Calculated properties

Crystal	Symmetry	System	measured	Method	Remark	Result
CH<sub>4</sub>N<sub>2</sub>Se	P-42<sub>1</sub>m, No. 113	+3% biaxial strain in the (001) plane	-	rVV10	doubtful	electron effective mass 1.75 m0
Cu1 F6 Rb2 Tl1	Fm-3m, No. 225	-	-	r2SCAN	-	DOS within ~0.2 eV of E<sub>F</sub> 0.341 states/eV per atom; spin polarization around the Fermi energy -64.00 %; largest on-site spin moment 0.547 μ_B
Ag3 Co4 Ru1	Pmmm, No. 47	-	-	MACE-MPA-0 (machine-learned potential)	-	lowest Γ-point phonon frequency excluding acoustic modes (imaginary reported as negative) 60.81 cm-1
C6 N6 O3	P2<sub>1</sub>, No. 4	-	-	HISS	-	calculated electronic band gap 4.17 eV
Mo1 Nb8	I4/mmm, No. 139	-	-	HSE06	-	calculated electronic band gap 0.00 eV
fluorite-type AuIn<sub>2</sub>	-	-	-	WC	-	DOS within ~0.2 eV of E<sub>F</sub> 0.341 states/eV per atom; mean Fermi velocity ⟨v<sub>F</sub>⟩ 11.78 10⁵ m/s
Cd1 Mg4 Pd3	R-3m, No. 166	-	-	optB86b-vdW	doubtful: it includes the strain energy of another functional's geometry	ΔE<sub>f</sub> -0.56 eV/atom
WIr2Co	Cmcm	-	-	SG4	-	atomic volume 13.4 Å3/atom
Mg1 O6 Sc2 Si1	R-3, No. 148	-	-	MACE-MPA-0 (machine-learned potential)	without LO-TO splitting	highest-frequency Γ mode without LO–TO splitting 707 cm-1
As4 Ir1 Rh3 Zr4	P-43m, No. 215	-	-	r2SCAN	-	electron effective mass 0.67 m0
C<sub>12</sub>H<sub>12</sub>N<sub>2</sub>Te<sub>2</sub>	P-1, No. 2	+1.5% uniaxial strain along [001]	-	EV93	-	calculated electronic band gap 1.62 eV
Cr1 Pt6 V1	P4/mmm, No. 123	-	-	LDA	-	net magnetization 0.48 μB/atom
Co3 Mn1 Pd3 Pt1	P4mm, No. 99	on the lattice of MnFe3Co3Pt	-	HSE06	doubtful: it relaxed to a cell whose proportions differ from the given one's by over 8%	net magnetization 1.40 μB/atom
Au6 Sb1 Ta1	P4/mmm, No. 123	-	-	MACE-MPA-0 (machine-learned potential)	-	G<sub>H</sub> 13.78 GPa; Young's modulus (Voigt–Reuss–Hill average) 39.80 GPa; C<sub>11</sub> 147.5 GPa; C<sub>12</sub> 106.6 GPa; C<sub>13</sub> 110.8 GPa; C<sub>33</sub> 120.8 GPa
ZrMoSi	I4/mmm	-	-	TM	-	ΔE<sub>f</sub> -0.75 eV/atom
C<sub>5</sub>H<sub>5</sub>FBrN	P2<sub>1</sub>/m, No. 11	at 6 GPa	-	rVV10	-	atomic volume 9.4 Å3/atom
Lu1 O8 Sc1 Ta2	P2, No. 3	-	-	TPSS	doubtful: it includes the strain energy of another functional's geometry	ΔE<sub>f</sub> -3.24 eV/atom
C4 Co1 Hg1 N4 Se4	I-4, No. 82	-	-	LDA	-	largest on-site spin moment 2.374 μ_B
Br6 Li2 Zr1	P-31m, No. 162	-	-	HSE06+D3(BJ)	doubtful: it includes the strain energy of another functional's geometry	ΔE<sub>f</sub> -1.84 eV/atom
H6 Mg1 Sr2	P-3m1, No. 164	-	-	r2SCAN	doubtful	hole conductivity effective mass (directional harmonic mean) 0.555 m0
C<sub>10</sub>H<sub>6</sub>O<sub>6</sub>	C2/c, No. 15	at 1.5 GPa	C10H6O6 (C2/c) at ambient pressure: volume 10.47 Å³/atom (296 K, diffraction)	r2SCAN+D4	-	atomic volume 9.0 Å3/atom
Sn2Si4C3Ge3	Pmm2	-	-	r2SCAN	-	unit cell dimension a 3.651 Å; lattice parameter b 11.07 Å; lattice parameter c 5.117 Å; mass per unit volume 4.847 g/cc; average nearest-neighbor distance 2.117 Å; minimum first-shell coordination distance d<sub>min</sub> of Sn 2.239 Å
MgCd2HgSe4	P3m1	-	-	LDA	-	ΔE<sub>f</sub> -0.63 eV/atom
Ba1 Cu1 F1 Se1	P4/nmm, No. 129	on the lattice of BaCuTeF	unstrained Ba1 Cu1 F1 Se1 (P4/nmm): band gap 3.0 eV (optical measurement)	PBE0	-	calculated electronic band gap 3.06 eV